Simulation summary

## Al$_{2}$B$_{4}$N$_{5}$As [Cm]
r2SCAN+rVV10 results
V/N: 12.4 Å3/atom

## gold [Cmcm]
EAM (force field) results
remark: doubtful
V/N: 16.8 Å3/atom
lab value: Au (Fm-3m): volume 16.88 Å³/atom (293 K, diffraction)

## pyrite-type HInO$_{2}$, started as P213
LDA results
V/N: 9.2 Å3/atom
lab value: HInO2 (Pmn21): volume 9.80 Å³/atom (diffraction)

## TlGa$_{2}$As$_{3}$ [I$\bar{4}$m2]
LDA results
V/N: 24.5 Å3/atom

## Pb$_{3}$HfNb$_{2}$O$_{9}$ [Cmmm]
MACE-MPA-0 (machine-learned potential) results
V/N: 14.1 Å3/atom

## copper
r²SCAN results
V/N: 11.4 Å3/atom
lab value: volume 11.60 Å³/atom (diffraction)

## CdLu2S4 [Fd-3m]
GGA-PBEsol results
V/N: 23.5 Å3/atom
lab value: volume 23.41 Å³/atom (diffraction)

## AuSi$_{2}$Sb$_{2}$ [C2/c]
GGA-PBEsol results
V/N: 22.4 Å3/atom

## SrSn$_{2}$As$_{2}$ [R$\bar{3}$m]
revPBE+D3(BJ) results
V/N: 26.8 Å3/atom
lab value: volume 27.27 Å³/atom (diffraction)

## O1-nickel dioxide [P$\bar{3}$m1]
PET-OMAD-S+D3(BJ) (machine-learned potential) results
V/N: 9.7 Å3/atom

## SnSiO4 [P21], at 5 GPa
rigid-ion Morse (force field) results
remark: doubtful: it relaxed to a cell whose proportions differ from the given one's by over 8%
V/N: 11.2 Å3/atom

## ordered Si$_{0.5}$Sn$_{0.5}$ [P6$_{3}$mc]
GFN1-xTB (tight binding) results
V/N: 27.5 Å3/atom

## YScIn$_{2}$Al$_{2}$N$_{6}$ [P3m1], +1% uniaxial strain along [0001]
PET-OMAD-S+D3(BJ) (machine-learned potential) results
V/N: 11.0 Å3/atom

## In$_{6}$TeSe$_{2}$S$_{3}$ [Cm]
PBE+D3(BJ) results
V/N: 28.8 Å3/atom

## CuAu-I-type MnPd
GGA-PBEsol results
remark: not the ground state
V/N: 14.5 Å3/atom
lab value: volume 14.84 Å³/atom (diffraction)

## Ti$_{8}$Al$_{4}$CN$_{3}$ [P$\bar{3}$m1], +1% biaxial strain in the (0001) plane
GGA-PBEsol results
V/N: 13.2 Å3/atom

## zinc-blende InSb [F-43m], -2% uniaxial strain along [110]
MACE-MPA-0 (machine-learned potential) results
V/N: 35.8 Å3/atom
lab value: unstrained InSb (F-43m): volume 33.98 Å³/atom (diffraction)

## ordered Ge$_{0.5}$Si$_{0.5}$C [R3m]
PET-OMAD-S+D3(BJ) (machine-learned potential) results
V/N: 14.8 Å3/atom

## Ag$_{3}$Pd$_{3}$Sn$_{2}$ [Pm]
SevenNet-0 (machine-learned potential) results
V/N: 17.9 Å3/atom

## TiSnO4 [Cmmm]
LDA results
V/N: 10.9 Å3/atom

## MnFe$_{2}$Ni$_{3}$ [Pmma], -0.75% uniaxial strain along [001]
PET-OMat-S (machine-learned potential) results
V/N: 11.3 Å3/atom

## PbSnPAs [R3m]
rev-vdW-DF2 results
V/N: 32.3 Å3/atom

## tricobalt tellurate [R$\bar{3}$]
CHGNet 0.3.0 (machine-learned potential) results
remark: doubtful: it relaxed to a cell whose proportions differ from the given one's by over 8%
V/N: 11.6 Å3/atom
lab value: Co3TeO6 (C2/c): volume 11.28 Å³/atom (292 K, diffraction)

## BiRuFe$_{2}$O$_{6}$ [R3]
PET-OMat-S (machine-learned potential) results
remark: not the ground state
V/N: 12.0 Å3/atom

## ordered CdS$_{0.8}$Se$_{0.2}$ [Cm]
GGA-PBEsol results
V/N: 25.5 Å3/atom

## HfZr$_{2}$SnO$_{8}$ [Amm2]
MACE-MPA-0 (machine-learned potential) results
V/N: 11.7 Å3/atom

## trigonal GST, +2% uniaxial strain along [11-20]
optB88-vdW results
V/N: 32.1 Å3/atom

## CrSi [P213]
GGA-PBEsol results
V/N: 11.8 Å3/atom
lab value: volume 12.33 Å³/atom (diffraction)

## Mn$_{2}$FePtNi$_{4}$ [Pmm2], +1.5% biaxial strain in the (010) plane
MACE-MPA-0 (machine-learned potential) results
V/N: 12.4 Å3/atom

## Ag$_{2}$Cu$_{3}$NiSn$_{2}$ [Pm], -4.5% uniaxial strain along [010]
PET-OMat-S (machine-learned potential) results
V/N: 15.9 Å3/atom

## PtCdPb [P$\bar{4}$3m]
SevenNet-l3i5 (machine-learned potential) results
V/N: 24.8 Å3/atom

## HgB$_{2}$TiO$_{6}$ [R$\bar{3}$]
MACE-MPA-0 (machine-learned potential) results
V/N: 10.9 Å3/atom